GdAl2Si2 (P-3m1): calculated and measured properties

Lattice constant c. Calculations give 6.55 Å with DFT-PBEsol. Experiment gives 6.651 Å (diffraction).

Volume. Calculations give 20.26 Å³/atom with DFT-r2SCAN, 19.81 Å³/atom with DFT-PBEsol, 20.36 Å³/atom with SevenNet-l3i5 (machine-learned potential) and 20.41 Å³/atom with DFT-PBE. In the lab it is 20.26 Å³/atom (diffraction).

Lattice constant a. Calculations give 4.179 Å with DFT-PBEsol. Experiment gives 4.194 Å (diffraction).